| crystal | space group | system | theory | calculated smallest direct gap [eV] | lab value |
|---|---|---|---|---|---|
| Sr3ZrTi2O9 | P4/mmm | - | PBE0 | 4.322 | - |
| CsSrCl3 | Cm | - | LDA | 5.101 | - |
| orthorhombic AsGaS₂Te | Imm2 | keeping the SbGaS₂Te lattice | PBE0 | 1.140 | - |
| 6H-SiC | - | ε_biax = +2.4% in the (112̄0) plane | PBE0@PBE | 4.668 | unstrained SiC (3C, F-43m): smallest direct gap = 6.0 eV (298 K) |
| GeBiSbTe₄ | - | sheet, isotropic in-plane strain of -1% | r²SCAN+rVV10 | 0.734 | - |
| trigonal GaAlN₂ | P3m1 | - | GW (G₀W₀@PBE) | 4.061 | - |
| rhombohedral SnZn₂GeO₆ | R3 | ε_biax = -1.6% in the (0001) plane | HSE06@PBE | 3.368 | - |
| HfZrO4 | I41/a | - | r²SCAN+rVV10 | 4.845 | - |
| GaCsS₂-mC16 | - | under uniaxial strain of +1% in the [010] direction, other dimensions fixed | PBE+D4 | 3.091 | - |
| monoclinic Ga₂Al₂SiO₈ | C2/m | - | LDA | 3.365 | - |
| wurtzite MgO | P63mc | - | HSEsol | 4.896 | MgO (Fm-3m): band gap = 7.6 eV |
| NaNbO3 | Pna21 | +1.5% biaxial strain in the (001) plane | PBE0@PBE | 5.273 | unstrained NaNbO3 (Pbcm): smallest direct gap = 4.45 eV (295 K, spectroscopic ellipsometry) |